[r2SCAN] SnCd3Se4 in I4/mmm, on the lattice of SnGe3Se4: N(E) within ~0.2 eV of EF = 0.134 states/eV per atom
[BEEF-vdW] AsLaPt in I4₁md: lowest zone-center optical phonon frequency (negative if imaginary) = 28.69 cm-1
[PBEsol] CoAsS in P2/m: mean atomic volume = 14.6 Å³/atom [observed: CoAsS (Pca21): volume 14.51 Å³/atom (diffraction)]
[PBEsol] RbTlF2 in Amm2: mean atomic volume = 22.6 Å³/atom
[r2SCAN] MgNbO₆Sr₂ in C2/m, biaxially strained by -3% in the (001) plane: lattice constant a = 9.499 angstrom, b lattice parameter = 5.481 angstrom, c-axis lattice parameter = 5.709 angstrom, density = 5.231 g/cm³, average nearest-neighbour interatomic distance = 2.095 angstrom, distance from niobium to the closest atom in its first coordination shell = 1.962 angstrom
[PBEsol+SOC] Al₂Mn₆O in P3̄m1: total magnetic moment per atom = 1.98 μ_B/atom
[PBEsol] AlGa₃N₃Sb in Pm: ΔHf = -0.36 eV/atom
[r2SCAN] ordered AuCd₀.₅Zn₀.₅ in P4/mmm, relaxed from P4/mmm: density = 13.77 g/cm³, average nearest-neighbour interatomic distance = 2.767 angstrom, shortest interatomic distance involving Au = 2.705 angstrom
[PET-OMat-S (machine-learned potential)] Co₂Fe₃Ni₃Pt₄ in P2/m (remark: without LO-TO splitting): ω_max(Γ) = 245 cm-1
[r2SCAN] NiW₄ in I4/m, biaxially strained by -2% in the (001) plane: N(E) within ~0.2 eV of EF = 0.728 states/eV per atom, strain energy = 12.70 meV per atom, mean in-plane stress σ∥ (positive = tensile) = -6.498 GPa
[r2SCAN] Ge₂PbSn in Pmn2₁: density = 6.476 g/cm³, average nearest-neighbour interatomic distance = 2.672 angstrom
[r²SCAN+D3(BJ)] HfS₈TaTiV in P2/m: mean atomic volume = 19.9 Å³/atom
[LDA] AgCl₆KMn in P312: calculated band gap = 0.64 eV
[r²SCAN+rVV10] GeO₅Sc₂ in C2/c: electron band mass = 0.81 m0
[LDA] ordered In₀.₅Ga₀.₅Cl₃ in C2: median of the optical transition energies = 8.183 eV
[LAK] CSe₂ in P3̄m1: N(E) within ~0.2 eV of EF = 0.571 states/eV per atom, average electron speed at the Fermi level = 6.175 10⁵ m/s